Experimentally, Mn1 Pt1 (P4/mmm) has a volume of 13.79 Å³/atom (diffraction). With PET-OMat-S (machine-learned potential), we obtain for Mn1 Pt1 (Pmma) (remark: doubtful: it relaxed to a cell whose proportions differ from the given one's by over 8%) an atomic volume of 15 A^3/atom.
Calculations on Al1 Au1 Te2 (I-42d) with HSEsol yield a theoretical band gap of 1.0 eV.
Calculations on CsOsF6 (R-3m) with LDA yield an E_form of -2.4 eV atom⁻¹.
Calculations on CsRb2KH4 (P4/mmm) (-1.5% biaxial strain in the (001) plane) with DD-RSH-CAM yield a theoretical smallest direct gap of 4.881 eV.
Calculations on AgCd2TlSe4 (I-42m) with PET-OMAD-S (machine-learned potential) (remark: without LO-TO splitting) yield a highest Γ-point phonon frequency of 189 cm^-1.
Calculations on Cd5 Mg1 S4 Se2 (P-3m1) with r²SCAN (remark: without LO-TO splitting) yield a highest Γ-point phonon frequency of 323 cm^-1.
With PET-OMat-S (machine-learned potential), we obtain for Cr1 N1 Ti1 (P4/nmm) (remark: without LO-TO splitting) a highest Γ-point phonon frequency of 614 cm^-1.
Calculations on Pt5 Y1 (F-43m) (on the lattice of YAu5) with HSE yield a N(E) within ~0.2 eV of EF of 0.618 states/eV per atom.
Experiment gives GaAs0.2Sb0.8 (alloy, F-43m) a band gap of 0.68 eV (polycrystal, 300 K, optical). With HSE, we obtain for ordered GaAs0.2Sb0.8 (Cm) a theoretical smallest direct gap of 0.676 eV.
With PET-MAD-S 1.6 (machine-learned potential), we obtain for Hf1 Li1 N1 O1 (P-6m2) a C44 of 104.7 GPa and a polycrystalline Poisson's ratio ν (Hill average) of 0.302.
Calculations on O6 Ru1 Sr2 Tl1 (Fm-3m) with HSE (remark: not the ground state) yield an electron effective mass m* of 0.25 m_0.
With r²SCAN, we obtain for Ag1 Cl3 Na2 (I4/mmm) a mean high-frequency relative permittivity of 3.041, a static refractive index n(0) averaged over directions of 1.744 and an optical anisotropy Δn (ne − no) of -0.043.
Calculations on Ca1 P1 Rh1 (P63/mmc) with HSE (remark: doubtful: it includes the strain energy of another functional's geometry) yield an E_form of -1.1 eV atom⁻¹.
With r²SCAN, we obtain for Au2 Pd3 V1 (Cmmm) (remark: not the ground state) a lowest q = 0 optical phonon frequency ν_opt (minus sign if imaginary) of 84.43 cm^-1.
Calculations on Rb1 Rh1 S2 (R3m) with GGA-PBEsol yield an electron effective mass m* of 0.42 m_0.
Calculations on Bi4 Mg1 O8 (P-1) (+1% biaxial strain in the (001) plane) with r²SCAN yield an atomic volume of 15 A^3/atom.
Calculations on Sr6SeTe3S2 (C2) with GGA-PBEsol yield a direction-averaged hole mass mh (harmonic mean) of 0.393 m_0.
With GGA-PBEsol, we obtain for Ag2 Be1 I4 (I-42m) an E_form of -0.5 eV atom⁻¹.
With MACE-MPA-0 (machine-learned potential), we obtain for ordered Hg0.2Cd0.8S0.4Te0.6 (R3m) a K0 of 38 GPa.
Calculations on ordered LiBeP0.5Sb0.5 (P4mm) (on the lattice of Li2Be2PAs) with GGA-PBEsol (remark: doubtful) yield a mean high-frequency relative permittivity of 10.68 and a static refractive index n(0) averaged over directions of 3.267.
With MS1, we obtain for BeHF (I212121) (-3% biaxial strain in the (100) plane) an atomic volume of 10 A^3/atom.
As measured, unstrained VRh3 (Pm-3m) has a volume of 13.55 Å³/atom (diffraction). Calculations on L12 VRh3 (+0.75% uniaxial strain along [111]) with OFR2 yield an atomic volume of 13 A^3/atom.
With r²SCAN+rVV10, we obtain for CrGa2S4 (P-3m1) (+0.75% biaxial strain in the (0001) plane) (remark: without LO-TO splitting) a highest Γ-point phonon frequency of 379 cm^-1.
With r²SCAN+SOC, we obtain for Cd3GeN (Pm-3m) a N(E) within ~0.2 eV of EF of 0.450 states/eV per atom.
Calculations on C1 N3 Zr4 (Pmmm) with r²SCAN-L yield a N(E) within ~0.2 eV of EF of 0.328 states/eV per atom.
Experiment gives unstrained BN (hexagonal, AA' stacking, P63/mmc) a highest zone-centre phonon of 1367 cm⁻¹ (infrared spectroscopy). With rVV10, we obtain for hexagonal BN (+2.4% shear strain between [11-20] and [0001]) (remark: doubtful: differences from other cells or methods may come from unequal k-meshes, smearings or other settings; without LO-TO splitting) a highest Γ-point phonon frequency of 1325 cm^-1.
Calculations on Fe2 Gd1 (Fd-3m) with r²SCAN (remark: not the ground state) yield an atomic volume of 17 A^3/atom.
With PET-OMAD-S (machine-learned potential), we obtain for Ag1 Si3 Sr1 (I4mm) a polycrystalline shear modulus in the Voigt-Reuss-Hill approximation of 34.44 GPa, a Young's modulus E in the Hill approximation of 90.01 GPa, a C11 of 114.4 GPa, a C12 of 61.07 GPa, a C13 of 54.85 GPa and a C33 of 128.5 GPa.
Calculations on ordered Ga0.25Al0.75As0.5P0.25Sb0.25 (Pm) (-0.5% biaxial strain in the (001) plane) with r²SCAN yield a theoretical smallest direct gap of 0.591 eV.
With GGA-PBEsol, we obtain for As3 Mg2 P1 Pb1 Sn1 (P1) (remark: doubtful: the gap is so narrow that the bands may be inverted) an electron effective mass m* of 0.04 m_0.
With GGA-PBEsol, we obtain for ordered In0.5Al0.5P0.5Sb0.5 (P2221) a shear sound speed (polycrystalline) of 2.550 km s⁻¹ and a Debye temperature derived from elastic moduli of 282.3 K.
With LDA, we obtain for Ir1 Rh1 W2 (Pmm2) an E_form of -0.3 eV atom⁻¹.